Formula, Symmetry, System, Method, Remark, Result, lab value
cubic BaTiO3, Pm-3m, -1% uniaxial strain along [001], GLLB-SC, doubtful, orientationally averaged effective hole mass (harmonic average) 0.709 m_e, -
sulfur (S), P3_221, -, PBE+D3(BJ), without LO-TO splitting, ω_max(Γ) 464 cm⁻¹, S (Fddd): highest zone-centre phonon = 476.8 cm⁻¹ (vibrational spectroscopy below 20 K)
TiMn3O6, R3, -, DFT (LDA), -, net magnetic moment μ 0.30 Bohr magnetons per atom, -
CaNi2As2O8, R-3, -, PBE+U, -, unit-cell edge length a 4.986 angstrom; lattice constant c 21.72 angstrom, -